First-principles data

Calculations on Hf2VAuN (P4/mmm) with r2SCAN yield a volume of 16 Å³/atom.
Calculations on Zr6AuBi (#139) with r2SCAN yield a volume of 22 Å³/atom.
Calculations on Ce(CO3)F (P-62c) with r2SCAN+U yield a volume of 12 Å³/atom. Experimentally, it has a volume of 12.07 Å³/atom (diffraction).
Calculations on SrCu9Si2 (I41/amd) with r2SCAN yield a volume of 14 Å³/atom.
Calculations on Ca2PtZn (#38) with r2SCAN yield a volume of 24 Å³/atom.
With r2SCAN, we obtain for Tl2(PF6)Cl (R-3m) a volume of 19 Å³/atom.
With r2SCAN+rVV10, we obtain for Cs2NpBr8 (#12) a volume of 43 Å³/atom.
With r2SCAN, we obtain for SrCa3GeSi3 (Pmm2) a volume of 25 Å³/atom.
With r2SCAN, we obtain for CaPd2Au5 (Pbam) a volume of 18 Å³/atom.
With r2SCAN, we obtain for RhPd2PtSn2 (#26) a volume of 17 Å³/atom.
With r2SCAN, we obtain for Pd3Pt2Ag3 (#71) a volume of 16 Å³/atom.
Calculations on AlPNCl5 (#2) with r2SCAN+rVV10 yield a volume of 26 Å³/atom.
With r2SCAN, we obtain for CuAl7 (#225) a volume of 15 Å³/atom.
With r2SCAN, we obtain for Fe2As (diiron arsenide) (#216) a volume of 14 Å³/atom. Experimentally, Fe2As (P4/nmm) has a volume of 13.10 Å³/atom (diffraction).
With r2SCAN, we obtain for NiCuBi (#129) a volume of 17 Å³/atom.
With r2SCAN, we obtain for Y2Ga (#140) a volume of 27 Å³/atom.
Calculations on Li4Ni2(HPO4)3(PO4) (#1) with r2SCAN+U yield a volume of 10 Å³/atom.
Calculations on SrEuAg2Te2F2 (#99) with r2SCAN yield a volume of 23 Å³/atom.
With r2SCAN, we obtain for SrAu3Ga5 (#63) a volume of 20 Å³/atom.
With r2SCAN, we obtain for Ag5Au6Sb (#71) a volume of 18 Å³/atom.
Calculations on Sr2Pt3InAl4 (P-4m2) with r2SCAN yield a volume of 21 Å³/atom.
With r2SCAN, we obtain for K3Cr2VSe6 (#12) a volume of 24 Å³/atom.
With r2SCAN+U, we obtain for TlCuAlF6 (#5) a volume of 15 Å³/atom.
With r2SCAN, we obtain for Hf8Al (#139) a volume of 22 Å³/atom.
With r2SCAN, we obtain for Sc4Pd5Au (#12) a volume of 17 Å³/atom.
Calculations on Ti3RhIr2 (#65) with r2SCAN yield a volume of 15 Å³/atom.
Calculations on TlHBr2 (#140) with r2SCAN+rVV10 yield a volume of 27 Å³/atom.
With r2SCAN, we obtain for Nb2RuIr5 (#55) a volume of 15 Å³/atom.
Calculations on Pd5SnTe2 (#139) with r2SCAN+rVV10 yield a volume of 20 Å³/atom.
Calculations on SrLa(BO3)2 (#15) with r2SCAN yield a volume of 14 Å³/atom.
Calculations on LaFe2C2 (#70) with r2SCAN yield a volume of 12 Å³/atom.
Calculations on Cr2Rh5Ge (#55) with r2SCAN yield a volume of 14 Å³/atom.